DFT results

formula  space group  case  functional  remark  result  lab value
C₄HN₅  P2₁/c  -  r²SCAN+D3(BJ)  -  lattice parameter a 5.980 Å; length of lattice vector b 10.93 Å; c-axis lattice parameter 7.514 Å; D_calc 1.615 g/cm³; mean NN distance 1.196 Å; lattice angle β of the conventional cell 94.09 deg  a = 6.016, b = 11.217, c = 7.562 Å (single crystal, 200 K, single-crystal X-ray diffraction, on the paper's own axes)
zirconium trisulfide  P2₁/m  under uniaxial strain of -2.25% in the [001] direction  rev-vdW-DF2  -  V/N 20.4 Å3/atom  -
InPt₆Mn  P4/mmm  -  WC  -  calculated band gap E_g 0.00 eV  -
C₂H₆Br₅SeTa  Cmc2₁  +0.8% biaxial strain parallel to (100)  r²SCAN+rVV10  -  calculated smallest valence-to-conduction band gap at the same k-point 2.261 eV  -
V9MoW  Cm  at 1.5 GPa  DFT-PBEsol  -  V/N 13.3 Å3/atom  -
Zn₂LaSrSi₂  Pmma  -  SevenNet-l3i5 (machine-learned potential)  -  heat of formation -0.55 eV/atom  -
Pt₅Ta₄  I4/mmm  -  SCAN  -  near-Fermi-level density of states (DOS, window half-width ≈ 0.2 eV) 0.934 states/eV per atom  -
Al₂Cu₂AgIr₃  Pmmm  -  DFT-PBEsol  -  bulk elastic modulus 220 GPa  -
HfZrAg8  C2/m  -  DFT-r2SCAN  -  bulk elastic modulus 110 GPa  -
Pd6AuAg  P4/mmm  on the lattice of Pd6AuCu  DFT-r2SCAN  -  C44 90.53 GPa; Poisson's ratio (Voigt–Reuss–Hill average) 0.369; v_L (polycrystal) 4.730 km s⁻¹; S-wave velocity of the polycrystalline material 2.152 km s⁻¹; Debye temperature from elastic wave velocities 294.0 K  -
ordered Al₀.₂₅In₀.₅Ga₀.₂₅P₀.₇₅Sb₀.₂₅  Pm  -0.8% biaxial strain parallel to (001)  TASK  -  calculated band gap E_g 1.29 eV  -
Sn₄Ru₆Pd  P3m1  -  DFT-PBEsol  -  lattice parameter a 4.393 Å; c-axis lattice parameter 10.86 Å; D_calc 10.87 g/cm³; mean NN distance 2.613 Å; shortest center-to-vertex distance in the Sn coordination polyhedron 2.552 Å; longest Sn bond length in the first coordination shell 3.015 Å  -
Sn₄Cu₃Ag₉  Pm  -  DFT-r2SCAN  -  heat of formation 0.06 eV/atom  -
Ni₃PtCo₂  R3̄m  -  EAM (force field)  -  G_H 68.91 GPa; polycrystalline Young's modulus (Hill) 185.4 GPa; C11 295.0 GPa; C12 168.6 GPa; C13 132.3 GPa; C33 345.0 GPa  -
Ni₄Nb₃  I4/mmm  +1.5% biaxial strain parallel to (110)  vdW-DF-cx  -  near-Fermi-level density of states (DOS, window half-width ≈ 0.2 eV) 0.706 states/eV per atom  -
GaHf₂C  R3m  at 4 gigapascals  DFT-HSE06  doubtful: the average over energy may be far from the value at the Fermi level itself, and can even change the other way  near-Fermi-level density of states (DOS, window half-width ≈ 0.2 eV) 0.188 states/eV per atom  -
PbInTi₄N₂  P6̄m2  -3.6% biaxial strain parallel to (0001)  DFT-r2SCAN  -  V/N 14.3 Å3/atom  -
AlNiIrMn  Pmmm  -  DFT (LDA)  without LO-TO splitting  highest phonon wavenumber at q = 0 (without LO–TO splitting) 363 cm⁻¹  -
Ga₄AgPd₃Ca₂  P4̄m2  +0.5% biaxial strain parallel to (001)  DFT-r2SCAN  -  near-Fermi-level density of states (DOS, window half-width ≈ 0.2 eV) 0.514 states/eV per atom; average in-plane stress (tensile positive) 0.227 GPa  -
VSe  P63/mmc  -  DFT-HSE06  not the ground state; doubtful  calculated band gap E_g 1.17 eV  -
CrVN  P3̄1m  -  DFT-HSE06  -  heat of formation -0.33 eV/atom  -
Ga₃BN₂P₂  P3m1  at 3 gigapascals  DFT-r2SCAN  -  V/N 13.8 Å3/atom  -
C₄N₅S₃  P1̄  under uniaxial strain of +2% in the [010] direction  HSE06+D3(BJ)  -  V/N 13.7 Å3/atom  unstrained C4N5S3 (P-1): volume 13.91 Å³/atom (293 K, diffraction)
C20H28Br2O4  P21/c  -  SCAN+rVV10  -  calculated smallest valence-to-conduction band gap at the same k-point 4.174 eV  -